PET-OMAD-S (machine-learned potential) run on PbBaPI (Pmm2) finished: lowest optical phonon frequency at Γ (imaginary shown as negative) = -38.46 cm^-1
PBEsol run on beta-tin nitride, initialized in the P63 phase finished: cell volume per atom = 16.6 Å³/atom
MACE-MPA-0+D3(BJ) (machine-learned potential) run on InSc4AlN6 (C2/m) finished: polycrystalline shear modulus in the Voigt-Reuss-Hill approximation = 146.1 GPa, E_VRH = 358.4 GPa, polycrystalline Poisson's ratio ν (Hill average) = 0.227, longitudinal wave velocity of the polycrystalline aggregate = 8.948 km/s, transverse acoustic velocity vT in polycrystalline form = 5.320 km/s, ΘD (elastic) = 791.5 K
PBEsol run on Ta3WC4 (R-3m) finished: unit-cell edge length a = 3.126 angstrom, c-axis lattice parameter = 30.58 angstrom, ρ = 14.91 g/cm^3, average nearest-neighbor distance = 2.202 angstrom, shortest Ta–neighbor distance in the first coordination shell = 2.209 angstrom, longest Ta–neighbour distance in the first coordination sphere = 2.221 angstrom
r2SCAN run on Al2GaAs3 (Cc) (remark: doubtful) finished: conduction-band effective mass = 0.33 m_e
WC run on GeSb2Se4, sheet (remark: doubtful: the gap is so narrow that the bands may be crossed or inverted) finished: theoretical smallest valence-to-conduction band gap at the same k-point = 0.349 eV
PBEsol run on Cd2MgSeTe2 (Cm), -1.5% axial strain in the [010] direction (remark: without LO-TO splitting) finished: ω_max(Γ) = 280 cm^-1
HSE06 run on CdCl2 (cadmium chloride), two-dimensional (2D) nanosheet finished: theoretical electronic band gap = 5.05 eV
PET-OMAD-S (machine-learned potential) run on AlSb (F-43m), +2.4% biaxial strain in the (111) plane finished: cell volume per atom = 30.2 Å³/atom; vs experiment: unstrained AlSb (F-43m): volume 28.86 Å³/atom (diffraction)
MACE-MPA-0 (machine-learned potential) run on Mn6TeSe5 (R32) finished: formation energy per atom = -0.35 eV/atom
PET-MAD-S 1.6 (machine-learned potential) run on tetragonal strontium titanate finished: E − E(P63/mmc) = -41.25 meV/atom
PET-OMat-S (machine-learned potential) run on ordered Sn0.25Ge0.75O2 (P2), -2% axial strain in the [001] direction finished: E_strained − E_unstrained = 3.682 meV/atom, σ (uniaxial, tension positive) = -5.729 GPa
r2SCAN+rVV10 run on VNb5N3 (Cm), biaxial ε∥ = +1.5%, (001) plane finished: N(E) within ~0.2 eV of EF = 0.437 states/eV per atom
MACE-MPA-0 (machine-learned potential) run on CoNiAl4 (P4/nmm) finished: lowest optical phonon frequency at Γ (imaginary shown as negative) = 88.10 cm^-1
PBE run on InTaScC (P-6m2), P-6m2 configuration, 33% heteroatomic pairs finished: N(E) within ~0.4 eV of EF = 0.377 states/eV per atom
PET-OMat-S (machine-learned potential) run on AlTa5C6 (P-3m1) finished: lowest optical phonon frequency at Γ (imaginary shown as negative) = 60.04 cm^-1
HSEsol run on GeSiN2O (P21), biaxial ε∥ = +2.25%, (100) plane finished: theoretical smallest valence-to-conduction band gap at the same k-point = 4.823 eV
PBEsol run on MnFePtNi (Pmmm), +1.5% uniaxial strain along [001] finished: N(E) within ~0.4 eV of EF = 0.910 states/eV per atom, maximum spin magnetic moment on a single atom = 3.106 μB, E_strained − E_unstrained = 1.695 meV/atom, σ (uniaxial, tension positive) = 3.142 GPa
MACE-MPA-0+D3(BJ) (machine-learned potential) run on GaInO3 (R32) finished: cell volume per atom = 11.4 Å³/atom; vs experiment: GaInO3 (P63/mmc): volume 11.42 Å³/atom (diffraction)
PBE+D3(BJ) run on ordered Sb2Se0.75Te0.25 (P3m1) finished: formation energy per atom = -0.10 eV/atom
PBEsol run on In3GaAsSb3 (Cm), -1.5% uniaxial strain along [100] finished: unit-cell edge length a = 14.52 angstrom, b = 4.474 angstrom, c-axis lattice parameter = 7.780 angstrom, ρ = 5.695 g/cm^3, average nearest-neighbor distance = 2.640 angstrom, shortest In–neighbor distance in the first coordination shell = 2.644 angstrom
LDA run on CrN (I4/mmm) (remark: doubtful) finished: N(E) within ~0.4 eV of EF = 0.776 states/eV per atom
PBEsol run on AgAlSTe (Pmm2) finished: formation energy per atom = -0.31 eV/atom
MACE-MPA-0 (machine-learned potential) run on PbCdO3 (Pm-3m) finished: lowest optical phonon frequency at Γ (imaginary shown as negative) = -252.6 cm^-1